DFT results

Task: estimate the mBEEF result for Fe$_{8}$Ga [I4/mmm, No. 139].
Answer: density of states N(E) averaged over approximately E$_{F}$ ± 0.2 eV 0.616 states/eV per atom, spin polarization ratio near the Fermi energy -41.72 % and largest local magnetic moment (spin contribution) 2.650 Bohr magnetons

Task: estimate the DFT (PBEsol) result for B2 FeSi.
Answer: Fermi velocity averaged over the Fermi surface 1.595 10⁵ m/s, modulus of rigidity (Hill average) 124.0 GPa, isotropic Young's modulus in the Voigt–Reuss–Hill (VRH) scheme 321.1 GPa, C$_{11}$ 464.9 GPa, C$_{12}$ 157.8 GPa and C$_{44}$ 107.5 GPa
When FeSi (P213) is measured, the shear modulus is 116.5 GPa (ultrasonic interferometry with synchrotron X-rays) and the Young's modulus is 310 GPa.

Q: What does HSE06 hybrid DFT give for F$_{6}$PdTl$_{2}$ [Fm-3m, No. 225] (uniaxial strain ε = -0.75% along [110])?
A: The calculated minimum direct band gap is 3.054 eV.

Q: What does rMS-RPBEl give for MoN [P63/mmc] (+1.2% biaxial strain in the (10-10) plane)?
A: The density of states N(E) averaged over approximately E$_{F}$ ± 0.2 eV is 0.368 states/eV per atom, the strain-induced change in total energy is 6.409 meV atom⁻¹ and the avg. in-plane stress (+ = tension) is 8.874 GPa.